Computed values

HfIrCuSn (I-4m2) by HSEsol+SOC => calculated smallest direct gap 1.380 eV
NbW2RuC4 (#35) by mBEEF => energy of formation 0.0 eV/atom
Mn (#166), under an applied pressure of 10 GPa by hybrid DFT (HSE06) => lowest optical phonon at the zone centre (negative if imaginary) 43.14 cm⁻¹
Cu4AgIn (#12), in the unit cell of Au4AgIn by hybrid DFT (HSE06) (remark: without LO-TO splitting) => top optical phonon 115 cm-1
Mg3Zn2Se5 (#119) by SevenNet-l3i5 (machine-learned potential) => bulk modulus 47 GPa
HfSe2 (#166), under an applied pressure of 2 GPa by revPBE0 => calculated smallest direct gap 2.871 eV; vs measured: HfSe2 (1T, P-3m1) at ambient pressure: smallest direct gap = 2.02 eV (reflectivity)
HfPd3Au2 (Cmmm) by DFT (PBEsol) (remark: without LO-TO splitting) => top optical phonon 179 cm-1
Sr4ZnCdAs4 (#8) by PET-OMat-S (machine-learned potential) => shear modulus (Hill average) 23.63 GPa, Young's modulus (Hill average) 59.25 GPa, Poisson's ratio (Hill average) 0.254, longitudinal speed of sound in a polycrystal 3.866 km/s, transverse speed of sound in a polycrystal 2.221 km/s, elastic Debye temperature 239.9 K